trigonal ordered GaP₀.₇₅As₀.₂₅ (space group P3m1); PET-MAD-S 1.6 (machine-learned potential); volume: 20.9 Å³/atom
tetragonal B₂PAs (space group P4̄m2), under 12 GPa pressure; r2SCAN meta-GGA; volume: 11.8 Å³/atom
Ca2AgSn (space group Fm-3m); DFT (PBEsol); volume: 25.6 Å³/atom
tetragonal Ca₄AuCu (space group I422); SOGGA11; volume: 31.9 Å³/atom
rhombohedral CaZnSe₂ (space group R3̄m); HISS; volume: 22.2 Å³/atom
cubic Sr₄H₃F₅ (space group P4̄3m); r2SCAN meta-GGA; volume: 16.3 Å³/atom
orthorhombic MgCd₄SeTe₄ (space group Imm2); PET-OMat-S (machine-learned potential); volume: 34.4 Å³/atom
K2NiF4-type dipotassium tetrafluorozincate; r2SCAN meta-GGA; volume: 15.3 Å³/atom; vs experiment: volume = 15.42 Å³/atom (diffraction)
cubic baria (BaO) (space group F4̄3m); rigid-ion Morse (force field); volume: 28.6 Å³/atom
LaCd2HgSi (space group I4mm); r2SCAN+SOC; volume: 23.2 Å³/atom
Ti3Mn3Ir2RhSn3 (space group Imm2); r2SCAN meta-GGA; volume: 14.8 Å³/atom
orthorhombic YMnFeAl₂C (space group Pmmm); DFT (PBEsol); volume: 13.6 Å³/atom
trigonal AlPbO₃ (space group P3̄1m); DFT-LDA; volume: 14.1 Å³/atom
hexagonal titanium monoarsenide (TiAs) (space group P6₃/mmc); DFT-LDA; volume: 16.4 Å³/atom
orthorhombic GaAlBAs₃ (space group Imm2); DFT-LDA; volume: 19.0 Å³/atom
CaBi2O6 (space group P-31m); DFT (PBEsol); volume: 14.7 Å³/atom
MgY2ScAs (space group P4/mmm); r2SCAN meta-GGA; volume: 30.0 Å³/atom
orthorhombic CdPbGeO₄ (space group Pmc2₁), biaxially strained by -0.8% in the (100) plane; HSE06 hybrid DFT; volume: 13.8 Å³/atom
rhombohedral LaAuGe₂ (space group R3̄m); DFT-LDA; volume: 20.8 Å³/atom
rhombohedral InGa₂SbN₄ (space group R3m); GFN1-xTB (tight binding); volume: 14.4 Å³/atom
CdSnF6 (space group P312); DFT (PBEsol); volume: 14.8 Å³/atom; vs experiment: CdSnF6 (R-3): volume = 15.06 Å³/atom (diffraction)
HfMoN2 (space group Pmma); PET-OMAD-S (machine-learned potential); volume: 10.6 Å³/atom
orthorhombic VRh (space group Cmmm), uniaxial strain ∥ [001]: -0.8%; r2SCAN meta-GGA; volume: 13.3 Å³/atom; vs experiment: unstrained VRh (P4/mmm): volume = 13.58 Å³/atom (diffraction)
orthorhombic ordered W₀.₅Mo₀.₅Rh (space group Pmmm); PET-OMat-S (machine-learned potential); volume: 14.8 Å³/atom
rhombohedral Sc₄Ir₂Au (space group R3̄m); DFT-LDA; volume: 18.2 Å³/atom
BaGd2O3 (space group P-3m1); DFT (PBEsol) (remark: not the ground state); volume: 15.9 Å³/atom
monoclinic RbAsCl₂F₂ (space group C2); r2SCAN meta-GGA; volume: 29.0 Å³/atom
Hf2CN4 (space group P-3m1), +1% uniaxial strain along [0001]; r2SCAN meta-GGA; volume: 12.2 Å³/atom
NiIn2 (space group I4/mcm); DFT (PBEsol); volume: 18.1 Å³/atom
monoclinic Sc₂InAlN₄ (space group Pm), biaxially strained by +0.5% in the (010) plane; DFT (PBEsol); volume: 13.4 Å³/atom
monoclinic In₂PbGeTe₂ (space group Cm); r2SCAN+rVV10; volume: 34.4 Å³/atom
monoclinic Ga₃AlN₂SbP (space group Cm); HSE06 hybrid DFT; volume: 16.8 Å³/atom